orthorhombic Al2LuN3 (Imm2) was studied in DFT-PBEsol, where its theoretical minimum direct energy gap equals 2.134 eV.
Within WC, Cs2RbBr3 (P-3m1) is found to have a theoretical minimum direct energy gap of 4.252 eV.
rhombohedral Mg4S5Zn (R3m) was studied in DFT (LDA), where its theoretical minimum direct energy gap equals 2.462 eV.
Within DFT-HSE06, tetragonal indium orthoarsenate (I-4) (lattice fixed to that of InPO4) is found to have a theoretical minimum direct energy gap of 5.163 eV.
In the lab, BaHfN2 (P4/nmm) shows a smallest direct gap of 2.18 eV (298 K, diffuse reflectance). Within DFT-r2SCAN, BaHfN2 (I-42d) is found to have a theoretical minimum direct energy gap of 2.696 eV.
Within DFT-HSE06, monoclinic I2LiO6Rb (Pm) is found to have a theoretical minimum direct energy gap of 4.821 eV.
Within DFT-PBEsol, monoclinic LaLuO8Ta2 (C2) is found to have a theoretical minimum direct energy gap of 4.122 eV.
Within DFT-PBEsol, cubic rubidium hexafluoroplatinate(IV) (Fm-3m) is found to have a theoretical minimum direct energy gap of 2.698 eV.
In experiments on Ba2In2O5 (Ima2), the optical gap is 2.94 eV (at an unstated temperature, by diffuse reflectance spectroscopy, on a polycrystal). Within DFT-HSE06, monoclinic barium indium oxide (P21/c) is found to have a theoretical minimum direct energy gap of 3.544 eV.
Within DD-r²SCANH, tetragonal KO4Rb2V (I-42m) (at 2.5 GPa) is found to have a theoretical minimum direct energy gap of 7.682 eV.
Within DFT-HSE06, In2Al2As3P (Pmm2) is found to have a theoretical minimum direct energy gap of 1.665 eV.
Experiment gives Sb2SeTe2 (R-3m) a band gap of 0.34 eV (296 K, optical transmission). Within r²SCAN+D3(BJ), tetradymite-type Sb2SeTe2 is found to have a theoretical minimum direct energy gap of 0.190 eV.
tetragonal At4Ca4Cl3F (I-42m) was studied in r²SCAN+rVV10+SOC, where its theoretical minimum direct energy gap equals 2.884 eV.
Within MN15-L, Al4PAs3 (P-4m2) (+3% biaxial strain in the (001) plane, other dimensions held) is found to have a theoretical minimum direct energy gap of 1.752 eV.
Within DFT-HSE06, monoclinic Ca2GeSe4Sn (P2/m) ((001) plane strained biaxially by -1.5%) is found to have a theoretical minimum direct energy gap of 1.555 eV, an elastic strain energy of 3.258 meV per atom and a ⟨σ_∥⟩ (tension positive) of -1.361 GPa.
double perovskite Ba2NbO6Sc was studied in MN15, where its theoretical minimum direct energy gap equals 6.052 eV.
tetragonal AlBCu2Se4 (I-4) was studied in DFT-r2SCAN, where its theoretical minimum direct energy gap equals 1.846 eV.
In experiments on unstrained ZnS (zinc blende, F-43m), the band gap is 3.68 eV (direct, bulk). sphalerite (zinc monosulfide) ((111) plane strained biaxially by -2%) was studied in DFT-PBEsol, where its theoretical minimum direct energy gap equals 2.110 eV.
tetragonal MgSnTe4Zn2 (I-4) (lattice fixed to that of CdSnZn2Te4) was studied in DFT-HSE06, where its theoretical minimum direct energy gap equals 1.872 eV.
rhombohedral CdMg6S7 (R3m) was studied in DFT-HSE06, where its theoretical minimum direct energy gap equals 3.402 eV and its m_h* (harmonic average over directions) equals 0.658 m0.
Within WC, rhombohedral AgSbSr2 (R-3m) (remark: doubtful: the gap is so narrow that the bands may be crossed or inverted) is found to have a theoretical minimum direct energy gap of 0.163 eV.
Within HSE06+D3, hexagonal AsBrTe (P63mc) is found to have a theoretical minimum direct energy gap of 1.649 eV.
Within HSE06@PBE, tetragonal B2GaN2P (I-4m2) is found to have a theoretical minimum direct energy gap of 1.885 eV.
orthorhombic Cd4HgSSe4 (Imm2) was studied in DFT-HSE06, where its theoretical minimum direct energy gap equals 1.234 eV.
cubic trilithium arsenide (Pm-3n) (lattice fixed to that of Li3P) was studied in sX-LDA, where its theoretical minimum direct energy gap equals 1.138 eV.
orthorhombic InKSe4TaTl (I222) was studied in DD-r²SCANH, where its theoretical minimum direct energy gap equals 2.931 eV.
InWN3 (R3c) (on the lattice of YWN3) was studied in DD-r²SCANH, where its theoretical minimum direct energy gap equals 2.659 eV.
Within DFT-HSE06, Cs2S (Fm-3m) is found to have a theoretical minimum direct energy gap of 3.474 eV.
Experiment gives unstrained ZnSnO3 (R3c) a band gap of 3.4 eV. LiNbO3-type ZnSnO3 (R3c) (+1.5% uniaxial strain along [1-100]) was studied in DFT-HSE06, where its theoretical minimum direct energy gap equals 3.068 eV.
When LaScO3 (Pnma) is measured, the band gap is 6.0 eV (onset of optical conductivity). Within r²SCAN+D3(BJ)-ATM+SOC, rhombohedral lanthanum scandium oxide (R-3) is found to have a theoretical minimum direct energy gap of 4.652 eV.
monoclinic Br2Ca4NP (P2/m) was studied in HISS, where its theoretical minimum direct energy gap equals 2.510 eV.
In the lab, BaO (NaCl type, Fm-3m) shows a smallest direct gap of 3.98 eV (single crystal, 2 K, direct gap at X point). cubic baria (F-43m) was studied in WC, where its theoretical minimum direct energy gap equals 3.534 eV.